Calculations on InSbO4·H2O (space group P-1) with HSE06 hybrid DFT yield a theoretical band-gap energy of 3.27 eV.
With HSE06 hybrid DFT, we obtain for LaSnF7 (space group P21/c) a theoretical band-gap energy of 7.83 eV.
Calculations on magnesium niobate (MgNb2O6) (space group No. 60) with HSE06 hybrid DFT yield a theoretical band-gap energy of 5.30 eV. Measurements on it find an optical gap of 4.2 eV (single crystal, 15 K, optical absorption edge).
With HSE06 hybrid DFT, we obtain for Ag1 As1 Ba1 (space group No. 194) a theoretical band-gap energy of 0.61 eV.
Calculations on CuCd2GaTe4 (space group I-42m) with r²SCAN+rVV10 yield a theoretical band-gap energy of 0.79 eV.
Calculations on mercury(II) molybdate (HgMoO4) (space group No. 15) with HSE06 hybrid DFT yield a theoretical band-gap energy of 3.57 eV.
With DD-r²SCANH with spin-orbit coupling, we obtain for BiInS3 (space group P21/m) a theoretical band-gap energy of 1.56 eV. In the lab, BiInS3 (Pnma) shows a band gap of 1.3 eV (film, 500 nm, optical absorption).
With HSE06 hybrid DFT, we obtain for Cu1 Ga3 P2 Se2 (space group No. 115) a theoretical band-gap energy of 1.63 eV.
Calculations on Li6 O7 Sn2 (space group No. 15) with r2SCAN meta-GGA yield a theoretical band-gap energy of 3.00 eV.
Calculations on Ag6SbF12 (space group R-3) with r2SCAN meta-GGA yield a theoretical band-gap energy of 0.00 eV.
With HSE06 hybrid DFT, we obtain for MgSnO3 (space group R3c) a theoretical band-gap energy of 4.23 eV. As measured, MgSnO3 (phase not stated) has an optical gap of 3.38 eV (film, direct allowed, spray-deposited from 1:1 Mg:Sn solution, annealed at 500 C, Tauc plot).
With HSE06 hybrid DFT, we obtain for Ba2 Ce1 Li2 O5 (space group No. 12) a theoretical band-gap energy of 4.22 eV.
Calculations on B4 Mo1 Tb1 (space group No. 55) with HSE06 hybrid DFT (remark: 4f levels left out) yield a theoretical band-gap energy of 0.47 eV.
With r2SCAN meta-GGA, we obtain for ilmenite CoMnO3 a theoretical band-gap energy of 0.59 eV.
Calculations on Fe3 Ir5 (space group No. 65) with r2SCAN meta-GGA yield a theoretical band-gap energy of 0.00 eV.
With r²SCAN+rVV10, we obtain for MgCd2S3 (space group Cmc21) a theoretical band-gap energy of 2.38 eV.
Calculations on Ca1 F8 Li1 Pa1 (space group No. 47) with HSE06 hybrid DFT yield a theoretical band-gap energy of 6.43 eV.
Calculations on cobalt dioxide (CoO2) (space group No. 12) with r²SCAN+U+rVV10 yield a theoretical band-gap energy of 1.14 eV.
With r²SCAN+U, we obtain for Mg1 Ni4 O8 (space group No. 166) a theoretical band-gap energy of 1.26 eV.
With evGW0, we obtain for cubic perovskite yttrium orthoaluminate (space group No. 221) a theoretical band-gap energy of 5.40 eV.
Calculations on half-Heusler TiPtGe with DD-r²SCANH with spin-orbit coupling yield a theoretical band-gap energy of 1.29 eV.
Calculations on defect chalcopyrite HgGa2Te4 (space group I-4) with HSE06 hybrid DFT yield a theoretical band-gap energy of 1.53 eV.
With DD-RSH-CAM, we obtain for P2Cl4 (space group P-1) a theoretical band-gap energy of 4.82 eV.
With DD-RSH-CAM with spin-orbit coupling, we obtain for Ga1 In3 O6 (space group No. 148) a theoretical band-gap energy of 4.14 eV.